Task: estimate the r²SCAN result for MnCo6Ni5 (space group P3m1).
Answer: calculated band gap E<sub>g</sub> 0.00 eV

Task: estimate the LAK result for TiSnMn<sub>2</sub>O<sub>6</sub> (space group R3).
Answer: maximum spin magnetic moment on a single atom 4.423 μ_B

Task: estimate the PBEsol result for Li<sub>6</sub>NBr<sub>3</sub> (space group Fm-3m) (under 16 GPa pressure).
Answer: mean atomic volume 13.0 Å³ per atom
When Li6NBr3 (Fm-3m) at ambient pressure is measured, the volume is 17.59 Å³/atom (diffraction).

Q: What does PBE give for PtFe<sub>4</sub> (space group R-3m) (using the Fe<sub>4</sub>Co cell parameters)?
A: The average nearest-neighbor distance ⟨d<sub>NN</sub>⟩ is 2.395 Å and the mean bond length between the Pt site and its 8 nearest neighbours is 2.500 Å.

Task: estimate the SevenNet-l3i5+D3(BJ) (machine-learned potential) result for Cu2InAlO4 (space group P-3m1) (remark: without LO-TO splitting).
Answer: highest phonon wavenumber at q = 0 (without LO–TO splitting) 763 cm-1

Q: What does LDA give for LaYLu2O6 (space group P-3m1)?
A: The crystallographic density D<sub>x</sub> is 7.582 g/cm^3, the average nearest-neighbor distance ⟨d<sub>NN</sub>⟩ is 2.178 Å, the length of lattice vector a is 3.687 Å, the c-axis lattice parameter is 12.53 Å and the mean bond length between the Lu site and its 2 nearest neighbours is 2.129 Å.

Q: What does PBEsol give for CsCl-type cobalt monosilicide?
A: The density of states N(E) averaged over approximately E<sub>F</sub> ± 0.2 eV is 0.886 states/eV per atom, the ⟨v<sub>F</sub>⟩ is 2.544 10⁵ m/s, the spin polarisation in the vicinity of the Fermi level is -53.65 % and the maximum spin magnetic moment on a single atom is 0.482 μ_B.

Q: What does r²SCAN+rVV10 give for Ru<sub>4</sub>GeSi<sub>3</sub> (space group R3) (remark: doubtful: it includes the strain energy of another functional's geometry)?
A: The formation energy per atom is -0.55 eV/atom.

Q: What does PBE give for BiMn<sub>2</sub>Cl (space group P-6m2)?
A: The formation energy per atom is 0.16 eV/atom.

Q: What does r²SCAN give for ScGaO3 (space group Cm) (on the lattice of ScAlO3) (remark: without LO-TO splitting)?
A: The highest phonon wavenumber at q = 0 (without LO–TO splitting) is 788 cm-1.

Q: What does PBEsol give for bcc Fe (space group Im-3m)?
A: The density of states N(E) averaged over approximately E<sub>F</sub> ± 0.2 eV is 0.941 states/eV per atom, the ⟨v<sub>F</sub>⟩ is 4.130 10⁵ m/s, the spin polarisation in the vicinity of the Fermi level is 45.97 %, the shear modulus (VRH average) is 105.5 GPa, the Hill-averaged Young's modulus is 272.9 GPa and the elastic stiffness constant C<sub>11</sub> is 320.0 GPa.
Experiment gives Fe (Im-3m) a shear modulus of 82 GPa (α, 293 K), a Young's modulus of 210 GPa (99% Fe) and a C11 of 243.1 GPa (measured constants extrapolated to 0 K).

Q: What does PBE give for ScZr<sub>3</sub> (space group Pm-3m)?
A: The formation energy per atom is 0.03 eV/atom.

Q: What does GW (G₀W₀@PBE) give for ZnO (zinc oxide) (space group F-43m)?
A: The calculated band gap E<sub>g</sub> is 1.65 eV.
When ZnO (F-43m) is measured, the band gap is 3.27 eV (zinc blende).

Task: estimate the HSE06 result for Ge4STe3 (space group Pm) (remark: doubtful).
Answer: calculated minimum vertical band gap 0.418 eV

Q: What does PBE give for Cd4SSe2Te (space group Cm)?
A: The formation energy per atom is -0.58 eV/atom.

Task: estimate the PW91 result for Hg<sub>2</sub>Mg<sub>2</sub>S<sub>3</sub>Se (space group P3m1) (remark: doubtful: the gap is so narrow that the bands may be crossed or inverted).
Answer: calculated band gap E<sub>g</sub> 0.14 eV